Computed values

[r2SCAN] alpha″-Fe8N: calculated band gap = 0.0 eV
[r²SCAN+rVV10] Cd4BeTe5 (space group P3m1): mass density = 5.66 g/cm3, decomposition energy (negative if stable) = 62 meV atom⁻¹, crystal binding energy relative to isolated atoms = 2.62 eV per atom
[r2SCAN] orthorhombic LiNb15N16 (space group Fmm2): mass density = 7.98 g/cm3, decomposition energy (negative if stable) = 49 meV atom⁻¹, crystal binding energy relative to isolated atoms = 6.75 eV per atom, DOS(EF) = 0.24 per eV per atom
[HSE06] orthorhombic HgCdAsBr (space group Pmma): calculated direct band gap = 2.03 eV, calculated electronic band gap Eg with SOC included = 2.02 eV
[r2SCAN] monoclinic MnFeB2 (space group P2_1/m): magnetization M = 1.0 μB/atom [observed: MnFeB2 (alloy, Pnma): saturation moment per atom = 0.6816 μB (magnetometry)]
[HSE06] monoclinic Ba2GaSnN (space group P2_1/m): calculated band gap = 0.1 eV
[r2SCAN] monoclinic Pr3RuSi3 (space group C2/m): mass density = 6.31 g/cm3, decomposition energy (negative if stable) = 19 meV atom⁻¹, DOS(EF) = 0.38 per eV per atom
[r2SCAN] CaPd2Cu3 (space group P6/mmm), (11-21) surface: work function Φ = 4.0 eV
[r2SCAN] rhombohedral Ca2Zn12Al5 (space group R-3m): magnetization M = 0.0 μB/atom
[r2SCAN] cubic ScTl3(111) (space group Pm-3m): r²SCAN adsorption energy E_ads of molecularly adsorbed H2O = -0.84 eV
[the study of a defect (r²SCAN, against HSE06's band edges)] TbCuW2O8 (space group P-1), interstitial Co: defect formation energy for a midgap Fermi level, minimized over the allowed atomic chemical potentials = 2.46 eV, midgap interstitial formation energy E_form relative to the elemental phase = 1.10 eV
[r2SCAN] Pd8SbAs2 (space group C2/m): average volume per atom = 16 Å3/atom
[r2SCAN] monoclinic Ag3GeO4(111) (space group C2): surface formation energy = 0.5 J/m^2
[r²SCAN+rVV10] orthorhombic Ca3YTe4 (space group Cmmm) (remark: 100% if the elements aren't told apart): surface area fraction of the dominant form on the equilibrium crystal shape = 68 %
[HSE06] Ca2SeS (space group R-3m): calculated direct band gap = 3.95 eV, calculated electronic band gap Eg with SOC included = 2.93 eV
[the study of a defect (r²SCAN, against HSE06's band edges, with one trapped carrier's self-interaction removed)] tetragonal ordered Ba0.25Sr0.75TiO3 (space group I4mm), titanium-site aluminum (AlTi): defect formation energy for a midgap Fermi level, minimized over the allowed atomic chemical potentials = 0.00 eV
[r²SCAN+rVV10] orthorhombic CrNi5 (space group Cmmm): mass density = 8.92 g/cm3, decomposition energy (negative if stable) = 28 meV atom⁻¹, crystal binding energy relative to isolated atoms = 4.69 eV per atom, DOS(EF) = 0.96 per eV per atom
[r²SCAN+rVV10] tetragonal NaGa3Ge (space group I4mm): calculated band gap = 0.0 eV
[HSE06] Y2SnTe (space group P4/mmm): calculated band gap = 0.0 eV
[PBEsol] tetragonal dimolybdenum nitride: calculated band gap = 0.0 eV [observed: Mo2N (phase not stated): band gap = 0 eV (a metal, no gap)]
[G0W0@r²SCAN] monoclinic HfGe2O6 (space group C2/c): calculated minimum direct gap minus fundamental gap from G0W0, excluding exciton binding = 0.04 eV
[r2SCAN] tetragonal Fe3AlSi2 (space group P4/mmm): magnetization M = 0.0 μB/atom
[r2SCAN] α-cadmium diphosphide: magnetization M = 0.0 μB/atom
[r²SCANh] trigonal Zn8HfGe7Te8O48 (space group P312): average volume per atom = 11 Å3/atom